Ga<sub>3</sub>AlAs<sub>3</sub>Sb (Cm); DFT-PBEsol; shortest distance from As to its first shell of neighbours 2.433 Å; longest distance from As to its first shell of neighbours 2.497 Å
CrCoB<sub>8</sub> (C2/m); PET-OMat-S (machine-learned potential); formation energy -0.14 eV/atom
FeCo2CSn (P4/mmm); MACE-MPA-0 (machine-learned potential); volume 11.2 Å³/atom
InN, -2.25% (11-20) biaxial strain; DFT-PBE (remark: without LO-TO splitting); highest zone-center phonon 556 cm-1 [expt.: InN (F-43m): highest zone-centre phonon 457 cm⁻¹ (film, Raman scattering)]
ZnTe (P6<sub>4</sub>22); PET-MAD-S 1.6 (machine-learned potential); volume 26.0 Å³/atom [expt.: ZnTe (F-43m): volume 28.22 Å³/atom (diffraction)]
Cs4BiTaF12 (P-3m1); DFT-PBE; volume 24.1 Å³/atom
ScSbS<sub>3</sub>, 2D sheet; hybrid DFT (HSE06); calculated smallest direct gap 2.152 eV
SnGe<sub>4</sub>Si (P3m1); GFN1-xTB (tight binding); lowest optical phonon at the zone centre (negative if imaginary) 35.63 cm⁻¹
Ni3Cu5 (Cm); MACE-MPA-0 (machine-learned potential); formation energy 0.02 eV/atom
NaLaTi2O6 (I-42m), +1.2% biaxial strain in the (100) plane; SevenNet-l3i5+D3(BJ) (machine-learned potential); energy relative to the unstrained cell 3.417 meV/atom; mean in-plane stress, positive in tension 3.875 GPa
AlAs, [001] axis strained uniaxially by +1.5%; PET-MAD-S 1.6 (machine-learned potential); volume 23.0 Å³/atom [expt.: unstrained AlAs (F-43m): volume 22.67 Å³/atom (diffraction)]
Hf<sub>2</sub>ZrSe<sub>6</sub> (Immm); DFT (r2SCAN) (remark: doubtful: it includes the strain energy of another functional's geometry); formation energy -1.13 eV/atom
NbCoCu (Imma), +2.4% uniaxial strain along [001], other dimensions held; DFT-PBEsol; magnetic moment 0.12 μB/atom
Al<sub>3</sub>PAs<sub>2</sub> (P3m1); PBE+D2; hole mass (harmonic mean over directions) 0.279 m_e
Pb2ZrTiO6 (Amm2), +2% uniaxial strain along [100], other dimensions held; DFT-PBEsol (remark: doubtful); electron effective mass 0.31 m_e
ScInAlN<sub>3</sub> (I4mm); hybrid DFT (HSE06); calculated smallest direct gap 2.149 eV
AlBN<sub>2</sub> (P3m1); DFT-PBEsol; electron effective mass 0.49 m_e
YCl<sub>3</sub> (P6<sub>3</sub>/m), under 3 GPa pressure; WC; calculated smallest direct gap 4.073 eV
Ba<sub>2</sub>TaSnO<sub>6</sub> (P4/mmm), (100)-plane biaxial strain: +2.4%, cell clamped out of plane; DFT-PBEsol; density of states within about 0.2 eV of the Fermi level 0.091 states/eV per atom; energy relative to the unstrained cell 15.85 meV/atom; mean in-plane stress, positive in tension 6.963 GPa
In<sub>2</sub>AsP (P-4m2), +2.4% (001) biaxial strain; DFT (r2SCAN); lowest optical phonon at the zone centre (negative if imaginary) 63.41 cm⁻¹
β-Si3N4 (P63/m), +1.2% uniaxial strain along [1-100]; DFT-PBEsol; lattice constant a 7.686 Å; lattice constant c 2.907 Å; density 3.160 g/cm³; mean distance to the nearest neighbour 1.740 Å; shortest distance from Si to its first shell of neighbours 1.737 Å; longest distance from Si to its first shell of neighbours 1.749 Å [expt.: unstrained Si3N4 (β, P63/m): a = 7.608, c = 2.91 Å, density 3.2 g/cm³]
GaCl<sub>3</sub>, 2D sheet; SevenNet-0+D3(BJ) (machine-learned potential) (remark: without LO-TO splitting); highest zone-center phonon 309 cm-1
SnGeSiN4 (Pm); DFT-PBE; electron effective mass 0.28 m_e
W<sub>2</sub>Ir<sub>3</sub>Co<sub>3</sub> (Amm2); TPSS; magnetic moment 0.24 μB/atom
RbAgNiO<sub>2</sub> (Cccm); PBE+U; volume 16.7 Å³/atom
B2 AgZn, [111] axis strained uniaxially by +1%; PBE+SOC; density of states within about 0.2 eV of the Fermi level 0.241 states/eV per atom; mean Fermi velocity 14.75 10⁵ m/s
CuPt-ordered GaAlAs<sub>2</sub>; HSE03; calculated smallest direct gap 1.701 eV
2H-YCuO2 (P63/mmc); DFT-PBEsol; static dielectric constant 11.1
KYCu<sub>10</sub> (P6/mmm); DFT-PBE (remark: doubtful: it includes the strain energy of another functional's geometry); formation energy 0.03 eV/atom
ZrTiN<sub>2</sub> (P2/m), [001] axis strained uniaxially by -1.2%; DFT-PBEsol; lattice constant a 5.386 Å; lattice constant b 3.118 Å; lattice constant c 10.18 Å; density 6.589 g/cm³; mean distance to the nearest neighbour 2.165 Å; shortest distance from Ti to its first shell of neighbours 2.114 Å
L11 CuPt (R-3m), on the lattice of NiPt; DFT-PBEsol; mean Fermi velocity 7.674 10⁵ m/s; Drude plasma energy (mean over directions) 7.165 eV; Drude plasma energy (in the basal plane) 8.021 eV; Drude plasma energy (along c) 5.034 eV; resistivity times mean free path, ρλ (mean over directions) 8.109 10⁻¹⁶ Ω m²; resistivity times mean free path, ρλ (in the basal plane) 6.626 10⁻¹⁶ Ω m²
KRb3Ni2O4 (Amm2), +2.4% biaxial strain in the (001) plane; DFT-PBE; lattice constant a 6.077 Å; lattice constant b 6.083 Å; lattice constant c 12.92 Å; density 3.316 g/cm³; mean distance to the nearest neighbour 2.148 Å; shortest distance from O to its first shell of neighbours 1.697 Å